Computed values

crystal & symmetry & system & observed & theory & remark & theoretical E$_{g}$ (direct) [eV] \\
\hline
K2TlCl3 & Immm & (001) surface, 20.0 Å film & - & HISS & - & 5.132 \\
Sn$_{5}$S$_{6}$ & C2/m & - & - & HISS & - & 1.164 \\
Ca$_{3}$Ag$_{2}$F$_{8}$ & P2/m & (100)-oriented surface, d$_{slab}$ = 20.0 Å & - & hybrid DFT (HSE06) & doubtful: the cell may not be fully relaxed & 3.901 \\
KSnF$_{3}$ & R-3 & (10-11)-oriented surface, d$_{slab}$ = 16.0 Å & - & HISS & - & 5.046 \\
Pb$_{2}$SeTe & P4/nmm & (101)-oriented surface, d$_{slab}$ = 8.4 Å & bulk PbSe0.5Te0.5 (alloy, Fm-3m): band gap = 0.3 eV (300 K, optical gap) & vdW-DF-cx & - & 0.568 \\
Zn$_{2}$SiO$_{4}$ & I-42m & (100)-oriented surface, d$_{slab}$ = 7.1 Å & bulk Zn2SiO4 (willemite, R-3): band gap = 5.4 eV & hybrid DFT (HSE06) & - & 4.534 \\
Sc$_{2}$Bi$_{2}$Sb$_{2}$Te$_{9}$ & Cm & 2D form, 2 monolayers & - & HSE06+D3(BJ) & - & 1.362 \\
SrTe$_{2}$ & I4/mcm & (100)-oriented surface, d$_{slab}$ = 13.8 Å & - & hybrid DFT (HSE06) & - & 1.825 \\
Sc$_{2}$CF$_{2}$ & P-3m1 & 2D form, 1-layer slab & - & HSE06+D3 & - & 2.425 \\
Ca$_{2}$MgSe$_{3}$ & Immm & - & - & HISS & - & 3.908 \\
Ga3N2P & P3m1 & (11-20) surface, 8.5 Å film & - & hybrid DFT (HSE06) & - & 1.276 \\
In$_{3}$P$_{2}$Sb & Cmc2$_{1}$ & (110)-oriented surface, d$_{slab}$ = 4.2 Å & - & GW (G0W0 from r2SCAN) & - & 3.296 \\
Tl$_{2}$HgSe$_{2}$ & Pbam & (010)-oriented surface, d$_{slab}$ = 11.4 Å & - & HISS & - & 2.025 \\
ZnSe & Pmmn & (010) surface, 18.4 Å film & ZnSe (F-43m): band gap = 2.7 eV (p-type) & WC & - & 1.415 \\
ScInS$_{2}$ & R-3m & (11-20)-oriented surface, d$_{slab}$ = 7.4 Å & - & hybrid DFT (HSE06) & - & 2.188 \\
CdZn$_{2}$Se$_{2}$Te & P3m1 & - & - & rev-vdW-DF2 & - & 0.403 \\
Sr$_{2}$AlGeP & P2$_{1}$/m & (010)-oriented surface, d$_{slab}$ = 16.9 Å & - & hybrid DFT (HSE06) & - & 0.815 \\
CsZnAs & C2/m & - & - & r2SCAN+SOC & - & 1.360 \\
Ag$_{2}$CdSiS$_{4}$ & I-42m & (100)-oriented surface, d$_{slab}$ = 5.5 Å & bulk Ag2CdSiS4 (Pmn21): band gap = 2.56 eV (powder, diffuse reflectance) & DFT (r2SCAN) & - & 2.781 \\
At$_{2}$Br & C2 & 2D form, 1-layer slab & - & rVV10 & - & 0.833 \\
InTaO$_{4}$ & C2/m & - & - & DFT (PBEsol) & - & 3.990 \\
In$_{5}$As$_{4}$Sb & Imm2 & (100)-oriented surface, d$_{slab}$ = 6.6 Å & - & hybrid DFT (HSE06) & - & 1.139 \\
YScInN$_{3}$ & Pmmn & (010)-oriented surface, d$_{slab}$ = 7.1 Å & - & DFT (LDA) & - & 1.333 \\
Ba$_{2}$PbF$_{6}$ & Immm & (001)-oriented surface, d$_{slab}$ = 19.2 Å & - & SOGGA & - & 5.002 \\
ScTaS$_{4}$ & P2/m & 2D form, 1-layer slab & - & HSE06+D3 & - & 0.815 \\
Na$_{3}$LaCl$_{6}$ & R-3 & (11-20)-oriented surface, d$_{slab}$ = 14.0 Å & - & hybrid DFT (HSE06) & - & 5.777 \\
Rb$_{2}$KAt$_{3}$ & P-3m1 & - & - & HISS & - & 4.170 \\
Sn$_{2}$GeSiO$_{8}$ & Imm2 & (100)-oriented surface, d$_{slab}$ = 9.7 Å & - & HSEsol & - & 3.088 \\
CdGaAsS & R3m & (11-20) surface, 4.0 Å film & - & hybrid DFT (HSE06) & - & 3.019 \\
AgAlS$_{2}$ & Pna2$_{1}$ & (010)-oriented surface, d$_{slab}$ = 11.8 Å & bulk AgAlS2 (chalcopyrite, I-42d): band gap = 3.13 eV & hybrid DFT (HSE06) & - & 3.261 \\
Bi2SSe2 & Pnma & (010) surface, 4.1 Å film & - & hybrid DFT (HSE06) & - & 2.312 \\
CuBi$_{3}$O$_{6}$ & P2/m & (110)-oriented surface, d$_{slab}$ = 6.3 Å & - & HSEsol & - & 1.924 \\